Computed values

formula	space group	system	method	remark	result	experiment
CuRu<sub>4</sub>Nb<sub>3</sub>	I4/mmm	-	MS1	-	density of states N(E) averaged over approximately E<sub>F</sub> ± 0.2 eV 0.280 states/eV per atom	-
Mg2Ge5ZnO8	P4mm	at 1.5 GPa	HSE06	-	strong-absorption onset (α = 10 μm⁻¹) 3.798 eV; 589 nm reflectivity 17.20 %; refractive index at 589 nm 2.417; k at 589 nm 0.000; refractive index at 193 nm 2.132; k at 193 nm 1.517	-
Sn<sub>2</sub>Pb<sub>4</sub>S<sub>3</sub>Se<sub>3</sub>	Cm	under biaxial strain of -1% in the (100) plane	HSE06	-	unit-cell edge length a 22.35 Å; cell length b 4.209 Å; c-axis lattice parameter 7.405 Å; ρ<sub>calc</sub> 7.054 g/cm³; average nearest-neighbor distance 2.831 Å; minimum first-shell distance around Se 2.791 Å	-
tetradymite-type Bi2Te2Se	R-3m	+1.5% uniaxial strain along [11-20]	HSE06+D3	-	c-axis lattice parameter 30.43 Å; ρ<sub>calc</sub> 7.641 g/cm³; average nearest-neighbor distance 3.039 Å; minimum first-shell distance around Se 3.086 Å; maximum first-shell bond length around selenium 3.096 Å; average transverse strain -0.572 %	unstrained Bi2Te2Se (R-3m): c = 29.766 Å (XRD of a cleaved crystal); unstrained Bi2Te2Se (kawazulite, R-3m): density 8.08 g/cm³ (calculated from X-ray cell)
Sn2Pt3SSe9	Cm	-	rev-vdW-DF2	-	V/N 23 Å³ per atom	-
Ga<sub>3</sub>Cu<sub>2</sub>Ti<sub>3</sub>	P-62m	-	r2SCAN	-	V/N 15 Å³ per atom	-
Ir<sub>4</sub>TiGe<sub>3</sub>	I4/mmm	-	LDA	-	density of states N(E) averaged over approximately E<sub>F</sub> ± 0.2 eV 0.866 states/eV per atom	-
Fe<sub>2</sub>ZrGe	Fm-3m	-	PBEsol	-	shear modulus (VRH average) 105.4 GPa; Hill-averaged Young's modulus 270.8 GPa; C<sub>11</sub> 365.0 GPa; C<sub>12</sub> 131.9 GPa; C<sub>44</sub> 98.55 GPa; Poisson's ratio (Voigt–Reuss–Hill average) 0.285	-
AlLiO<sub>2</sub>	P6<sub>3</sub>/mmc	at a pressure of 12 GPa	r2SCAN	-	V/N 9 Å³ per atom	AlLiO2 (P41212) at ambient pressure: volume 10.43 Å³/atom (345 K, diffraction)
Ca<sub>4</sub>N<sub>2</sub>BrI	R-3m	-	PBEsol	without LO-TO splitting	highest Γ-point phonon frequency 476 cm⁻¹	-
Pd7Pb	Fm-3m	at 4 GPa	LDA	-	density of states N(E) averaged over approximately E<sub>F</sub> ± 0.2 eV 1.280 states/eV per atom	-
Zn5Al2	I4/mmm	at 2.5 GPa	r2SCAN	-	density of states N(E) averaged over approximately E<sub>F</sub> ± 0.2 eV 0.244 states/eV per atom	-